Computed values

compound, space group, case, lab value, theory, remark, result
orthorhombic BiCuS2, Cmc21, -, "BiCuS2 (Pnma): formation enthalpy = -138.2 kJ/mol (298 K, EMF)", DFT-r2SCAN, -, formation energy per atom -0.34 eV/atom
LiVMoO6, R3, -, -, r2SCAN+rVV10, -, formation energy per atom -2.32 eV/atom
B2 MgAg, Pm-3m, -, -, DFT-r2SCAN, -, "solar absorption efficiency of a flat surface 18 %; −Re(ε)/Im(ε) at a wavelength of 633 nm 0.47; power reflection coefficient at 633 nm 63 %; T_vis (daylight, 10 nm thick film) 19 %; absolute reflectance anisotropy between polarizations at 633 nm 0 points; ratio of the second-largest to the largest principal plasma energy 1"
rhombohedral NaLiNb2O6, R3, -, -, PBE0, -, calculated E_gap 5.57 eV
hexagonal LiHg2, P6/mmm, -, LiHg2 (phase not stated): formation enthalpy = -104.4 kJ/mol, DFT-r2SCAN, -, formation energy per atom -0.24 eV/atom
pseudowollastonite-type BaGeO3, C2/c, -, BaGeO3 (hexagonal): density = 4.73 g/cm³, DFT-r2SCAN, -, theoretical density 4.68 g/cm³; decomposition energy (negative if stable) -32 meV atom⁻¹; cohesive energy Ec 5.39 eV/atom
tetragonal AlReO2F4, P4/mmm, -, -, r2SCAN+rVV10, -, photon-energy span of the optically clear window above the lowest-lying plasmon mode 0.78 eV; hyperbolic bandwidth 2.86 eV; chroma 3; L* value 84; CIELAB red–green component -1; colour coordinate b* 3
rutile SnO2, -, -, electron mass = 0.3 m_e (density-of-states), "a calculation of effective masses (r2SCAN on HSE06's structure, without spin-orbit coupling)", -, ⟨mh*⟩ (r²SCAN) 1.58 m_0; electron DOS mass 0.22 m_0; electron effective mass in the lightest direction 0.20 m_0; heaviest principal electron mass 0.24 m_0; hole DOS mass 1.51 m_0; mh* along the lightest direction 1.44 m_0
CsCl-type LuPd, Pm-3m, -, -, DFT-PBEsol, -, intrinsic resistivity at 300 K 8.1 μΩ-cm
trigonal Mg9Se8I2, P-3m1, -, -, DFT-r2SCAN, without LO-TO splitting, highest phonon wavenumber at q = 0 (without LO–TO splitting) 370 cm-1
cubic CsCrCl3, Pm-3m, -, -, r2SCAN+rVV10, -, theoretical density 3.86 g/cm³; decomposition energy (negative if stable) -11 meV atom⁻¹; cohesive energy Ec 3.58 eV/atom; N(EF) 0.18 per eV per atom
rhombohedral Pd3Pb2Se2, R-3m, -, -, DFT-r2SCAN, -, formation energy per atom -0.46 eV/atom
tetragonal NaAgSe, P4/nmm, -, -, DFT-HSE06, -, calculated E_gap 0.97 eV
tetragonal ZnNi(CN)4, P42/mcm, -, -, DFT-HSE06, -, calculated E_gap 5.28 eV
rhombohedral BaTiO3, -, -, -, DFT-r2SCAN, -, decomposition energy (negative if stable) -41 meV atom⁻¹
Na5Zr2F13, C2/m, -, volume = 13.34 Å³/atom (diffraction), DFT-r2SCAN, -, volume 13.2 Å3/atom
rhombohedral H3B3O3, R3, -, -, r2SCAN+rVV10, -, volume 11.5 Å3/atom
hexagonal AgTaS2, P63/mmc, -, -, r2SCAN+rVV10, -, theoretical density 7.86 g/cm³; cohesive energy Ec 5.32 eV/atom; N(EF) 0.138 per eV per atom
monoclinic CuC4N3, Cc, -, -, DFT-r2SCAN, -, volume 20.7 Å3/atom
rhombohedral RbBr2Cl, R3m, -, -, DFT-r2SCAN, -, theoretical density 3.52 g/cm³; decomposition energy (negative if stable) 29 meV atom⁻¹; cohesive energy Ec 2.30 eV/atom
Li3BN2, P42/mnm, -, -, DFT-r2SCAN, -, CBM effective mass 0.75 m_0
tetragonal LiSrBi2Br, P4/nmm, -, -, "r2SCAN+rVV10, for the best-conducting or the mean polarisation", -, lowest plasmon energy (best-conducting or mean polarization) 4.21 eV
tetragonal CaBe2Ge2, I4/mmm, -, CaBe2Ge2 (P4/nmm): volume = 16.03 Å³/atom (diffraction), DFT-r2SCAN, -, volume 16.0 Å3/atom
monoclinic MoTeO5, P21, non-spin-polarized, -, r2SCAN+rVV10, -, volume 14.6 Å3/atom
cubic BaPdGe, P213, -, -, DFT-r2SCAN, -, "volume-normalized absorption cross-section of a small spherical particle in water, averaged over λ = 700–1350 nm 6.9 μm² per μm³; volume-normalized absorption cross-section of a small spherical particle in water, averaged over λ = 400–700 nm 18.3 μm² per μm³"
hexagonal ScZnSi, P-6m2, -, -, r2SCAN+rVV10, -, calculated E_gap 0.00 eV
RaSrSb, P4/nmm, -, -, r2SCAN+rVV10, -, theoretical density 5.72 g/cm³; decomposition energy (negative if stable) 56 meV atom⁻¹; cohesive energy Ec 3.13 eV/atom; N(EF) 0.10 per eV per atom
NaSeO2F, Cc, -, -, DFT-r2SCAN, -, magnetization M 0.00 Bohr magnetons per atom
trigonal BaHfCl6, P-31c, -, -, r2SCAN+rVV10, -, theoretical density 3.57 g/cm³; decomposition energy (negative if stable) 59 meV atom⁻¹; cohesive energy Ec 4.55 eV/atom
orthorhombic ScOCl, Pmmn, -, -, DFT-r2SCAN, -, electronic dielectric constant 3.43
monoclinic Sr2SnB6S12, Cc, -, -, DFT (LDA), -, calculated E_gap 1.60 eV
trigonal Bi2Sb2Si2Se3, P-3m1, -, -, r2SCAN+D4, -, calculated lowest direct bandgap 0.10 eV